{"formula": "Ni4W", "sg": "I4/mmm", "case": "on the lattice of WRh4", "xc": "LAK", "density of states within about 0.2 eV of the Fermi level [states/eV per atom]": 0.993, "spin polarisation near the Fermi level [%]": -46.19, "largest spin moment on one atom [μB]": 1.019}
{"formula": "NbCo2Zn", "sg": "Fm-3m", "case": "+1.2% biaxial strain in the (001) plane", "xc": "DFT (PBEsol)", "net moment [μB per atom]": 0.23}
{"formula": "MgRu2Al3", "sg": "P4/mmm", "xc": "HSE06 hybrid DFT", "energy of formation [eV per atom]": -0.67}
{"formula": "ilmenite-type zinc metasilicate", "case": "-1.5% uniaxial strain along [1-100]", "xc": "MACE-MPA-0 (machine-learned potential)", "volume [Å³ per atom]": 9.3, "observed": "unstrained ZnSiO3 (C2/c): volume 11.05 Å³/atom (diffraction)"}
{"formula": "Sr2MgO2ClBr", "sg": "I4mm", "xc": "DFT (PBEsol)", "remark": "doubtful", "mean electron mass [electron masses]": 0.51}
{"formula": "MgSrO2", "sg": "R-3m", "xc": "vdW-DF2", "volume [Å³ per atom]": 13.9}
{"formula": "ZrCo2Ge2", "sg": "I4/mmm", "xc": "DFT (PBEsol)", "energy of formation [eV per atom]": -0.57}
{"formula": "A15 Ta3Au", "sg": "Pm-3n", "case": "+1% uniaxial strain along [001], other dimensions held", "xc": "HSE12s", "calculated band gap [eV]": 0.00, "observed": "unstrained Ta3Au (A15, Pm-3n): band gap 0 eV (a metal, no gap)"}
{"formula": "Ga6P3SbAs2", "sg": "Cm", "xc": "DFT (PBEsol)", "energy of formation [eV per atom]": -0.29}
{"formula": "Ga3Fe2", "sg": "P-3m1", "xc": "optB88-vdW", "net moment [μB per atom]": 0.77}
{"formula": "YLaLiC3O9F", "sg": "P3m1", "xc": "SevenNet-l3i5 (machine-learned potential)", "volume [Å³ per atom]": 11.5}
{"formula": "tin diselenide", "sg": "I-42d", "xc": "SCAN+rVV10", "remark": "doubtful: it relaxed to a cell whose proportions differ from the given one's by over 8%", "volume [Å³ per atom]": 30.3, "observed": "SnSe2 (P-3m1): volume 25.74 Å³/atom (diffraction)"}
{"formula": "Au2SrO4", "sg": "I41/a", "xc": "r2SCAN+D3(BJ)", "energy of formation [eV per atom]": -1.27}
{"formula": "GaAlTi6C2", "sg": "Fm-3m", "xc": "HSE06 hybrid DFT", "remark": "doubtful: it includes the strain energy of another functional's geometry", "energy of mixing from Ti3AlC and Ti3GaC in the Pm-3m structure [meV/atom]": 0.309}
{"formula": "YHf2N3", "sg": "P-3m1", "case": "+2% uniaxial strain along [0001]", "xc": "DFT (PBEsol)", "lowest optical phonon at the zone centre (negative if imaginary) [cm⁻¹]": 99.38}
{"formula": "ordered Al2Se1.5S1.5", "sg": "Cm", "case": "-0.5% uniaxial strain along [001]", "xc": "PET-OMAD-S+D3(BJ) (machine-learned potential)", "remark": "without LO-TO splitting", "top optical phonon [cm⁻¹]": 502}
{"formula": "ScCaNaF6", "sg": "P3", "xc": "SevenNet-0 (machine-learned potential)", "volume [Å³ per atom]": 11.7}
{"formula": "PtRu2Ta", "sg": "C2/m", "xc": "MACE-MPA-0 (machine-learned potential)", "highest zone-centre vibration of the computed cell [cm⁻¹]": 227.4}
{"formula": "Zr3S3Se2Te", "sg": "P3m1", "xc": "vdW-DF3-opt2", "volume [Å³ per atom]": 24.3}
{"formula": "Bi2Rh2SeS", "sg": "P21", "xc": "HISS", "highest zone-centre vibration of the computed cell [cm⁻¹]": 324.8, "energy of mixing from RhBiSe and RhBiS in the P213 structure [meV/atom]": 9.217}
{"formula": "Ti3N4", "sg": "C2/m", "xc": "DFT (PBEsol)", "remark": "doubtful: the gap is so narrow that the bands may be inverted", "hole mass (harmonic mean over directions) [m_e]": 0.481}
{"formula": "Na2GeN2", "sg": "I4/mmm", "case": "-0.75% biaxial strain in the (100) plane", "xc": "HSEsol", "remark": "without LO-TO splitting", "top optical phonon [cm⁻¹]": 1020}
{"formula": "Al3GaInAs5", "sg": "Imm2", "xc": "SevenNet-0 (machine-learned potential)", "volume [Å³ per atom]": 24.7}
{"formula": "CuAuCa4", "sg": "I422", "xc": "PET-MAD-S 1.6 (machine-learned potential)", "volume [Å³ per atom]": 28.9}